Compound & Symmetry & Case & observed & Method & Remark & Result \\
\hline
C14H8S2 & P2_1/c & - & volume = 11.53 Å³/atom (293 K, diffraction) & r2SCAN+D3(BJ) & - & V/N 10.8 Å³ per atom \\
FeTe & Fm-3m & on the lattice of GaTe & - & AM05 & - & total magnetic moment per atom 1.67 Bohr magnetons per atom \\
Ga8C4S2TeSe & Imm2 & - & - & HSE06 hybrid DFT & - & density of states N(E) averaged over approximately EF ± 0.4 eV 0.204 states/eV per atom \\
ordered In4PbAs0.5P1.5 & Pm & - & - & PET-MAD-S 1.6 (machine-learned potential) & - & formation enthalpy -0.10 eV atom⁻¹ \\
VIn2F6 & C2/m & spins alternating (010) planes & - & DFT (PBEsol) & - & largest atomic spin magnetic moment 1.023 Bohr magnetons; energy relative to the ferromagnetically initialized configuration 8.73 meV per V atom \\
GaMnTa & I4mm & - & - & DFT (PBEsol) & - & calculated band gap 0.00 eV \\
AgNa2F3 & P-3m1 & - & - & DFT-LDA & - & electron effective mass m* 0.69 mₑ \\
MnSrSb2 & P4/nmm & - & - & HSE06 hybrid DFT & doubtful: it includes the strain energy of another functional's geometry & formation enthalpy -0.75 eV atom⁻¹ \\
CoY & P6_3/mmc & - & - & PET-OMat-S (machine-learned potential) & - & V/N 20.6 Å³ per atom \\
Na3SbO4 & P-43n & - & Na3SbO4 (phase not stated): formation enthalpy = -352 kcal/mol, or -1.91 eV/atom (298 K) & MACE-MPA-0 (machine-learned potential) & - & formation enthalpy -1.69 eV atom⁻¹ \\
AlS & Pnnm & - & - & DFT (PBEsol) & - & electron effective mass m* 0.93 mₑ \\
C16H8N2 & P-1 & - & - & rVV10 & - & electron effective mass m* 2.20 mₑ \\
ReCo2Ge & Fm-3m & on the lattice of MnCo2Ge & - & r2SCAN meta-GGA & - & calculated band gap 0.00 eV \\
Ga2CdO4 & P-42m & - & - & DFT (PBEsol) & - & lowest zone-centre optic mode frequency (negative when imaginary) 84.62 cm⁻¹; mean electronic dielectric constant ε∞ 4.016; orientationally averaged refractive index in the long-wavelength limit 2.004 \\
ordered Na0.5Li0.5VSe1.5S0.5 & C2/m & +3% biaxial strain in the (001) plane & - & DFT (PBEsol) & - & V/N 17.6 Å³ per atom \\
GaCo9Sc2 & P4/mmm & - & - & DFT-LDA & - & density of states N(E) averaged over approximately EF ± 0.4 eV 1.655 states/eV per atom; spin polarization ratio near the Fermi energy -20.96 %; largest atomic spin magnetic moment 0.890 Bohr magnetons \\
Sn4Au3Ba2As & P-4m2 & - & - & HISS & - & density of states N(E) averaged over approximately EF ± 0.2 eV 0.340 states/eV per atom \\
C22H24S2 & P-1 & at 1 GPa & - & HSE06+D3 & - & calculated band gap 3.44 eV \\
Cs4Au2PBi & Amm2 & - & - & PET-OMat-S+D3(BJ) (machine-learned potential) & - & formation enthalpy -0.42 eV atom⁻¹ \\
AlAgSr & P-62m & - & - & DFT (PBEsol) & - & formation enthalpy -0.25 eV atom⁻¹ \\
PtAg3 & I4/mmm & - & - & SOGGA & - & density of states N(E) averaged over approximately EF ± 0.2 eV 0.285 states/eV per atom; mean Fermi speed 9.418 10⁵ m/s \\
C12H4I4O2S4 & P-1 & at 3 GPa & C12H4I4O2S4 (P-1) at ambient pressure: volume = 17.76 Å³/atom (300 K, diffraction) & HSE06+D3(BJ) & - & V/N 14.4 Å³ per atom \\
Mg4ZnS5 & R-3m & on the lattice of Mg4ZnSe5 & - & r2SCAN+D4 & - & calculated band gap 2.13 eV \\
ZnHg3Mg2S6 & P3m1 & at 0.5 GPa & - & r2SCAN0 & - & calculated band gap 2.38 eV \\